First-principles data

Compound; Symmetry; Method; Volume [Å3/atom]; observed
Cu11O6; C2/m; DFT-r2SCAN; 12.7; -
SnBeF4; P2/c; rev-vdW-DF2; 14.8; -
Bi2TeO6; Cmce; DFT-r2SCAN; 13.4; -
Be4CsAsP2; P4/mmm; r²SCAN+rVV10; 17.5; -
AlNaSi2O6 jadeite; -; DFT-PBE; 10.4; volume 10.02 Å³/atom (2 K, diffraction)
pilsenite (Bi4Te3); -; r²SCAN+rVV10; 34.6; volume 34.22 Å³/atom (diffraction)
Cs3Sb2Te3; R3; r²SCAN+rVV10; 48.6; -
CoKI4; P4/nbm; r²SCAN+rVV10; 40.1; -
ZnGaBS4; I-4; HSEsol; 17.5; -
PbSeO3 (lead selenite); Pnma; DFT-PBE; 17.3; PbSeO3 (P21/m): volume 15.93 Å³/atom (diffraction)
Cu2CaS2; I41/amd; DFT-HSE06; 20.1; -
MoMnLa2O6; P21/c; r²SCAN+U; 13.3; -
Al3B2O6F3; R32; DFT-r2SCAN; 8.5; -
Cu2Y; P6/mmm; DFT-PBE; 18.6; Cu2Y (Imma): volume 18.07 Å³/atom (diffraction)
YbBa2SbO6; Fm-3m; DFT-r2SCAN; 14.7; volume 14.65 Å³/atom (diffraction)
ordered Rb0.5Na0.5MnO2; C2/m; r²SCAN+U+rVV10; 12.2; -